Calculated properties

orthorhombic Ti2LaKO6 (space group Pmm2), using the KLaHf2O6 cell parameters | GGA-PBEsol | calculated smallest direct gap 2.345 eV
monoclinic NbTaO5 (space group Pm), (001) biaxial strain, ε = +0.8% | GGA-PBEsol | calculated smallest direct gap 2.217 eV
SiGe3C4 (space group P-43m), +1% uniaxial strain along [001] | PBE0@PBE | calculated smallest direct gap 3.065 eV
Ca2SnO4 (space group Pbam) | HSE06@PBE | calculated smallest direct gap 4.324 eV [experimental value: band gap 5.05 eV]
tetragonal ordered Hf0.25Zr0.75Se2 (space group P-4m2) | revTPSS | calculated smallest direct gap 0.382 eV
tetragonal K3VO4 (potassium orthovanadate) (space group I-42m) | r²SCAN | calculated smallest direct gap 4.202 eV
AlN (space group P-6m2) | GGA-PBE | calculated smallest direct gap 1.589 eV [experimental value: AlN (F-43m): smallest direct gap 5.93 eV (film, spectroscopic ellipsometry)]
Cs2Sn4Cl5Br5 (space group Cm), +2.4% uniaxial strain along [100] | HSE06@PBE | calculated smallest direct gap 3.918 eV
monoclinic tungsten trioxide (space group P2_1/c), uniaxially strained by +1.6% along [001] | HSE06@PBE (remark: doubtful: the cells may differ in a second way, such as a distortion that only some of them made, so their differences needn't come from the stated change) | calculated smallest direct gap 2.671 eV [experimental value: unstrained WO3 (P21/c): smallest direct gap 3.5 eV (direct optical gap, photoelectrochemical)]
double perovskite MoZnBa2O6, at 4 GPa | HSE06@PBE | calculated smallest direct gap 4.138 eV
tetragonal SnHfGe2O8 (space group I-4) | HSE06@PBE | calculated smallest direct gap 3.778 eV
hexagonal ordered Cs0.5Rb0.5MgBr3 (space group P-6m2) | HSE06@PBE | calculated smallest direct gap 5.061 eV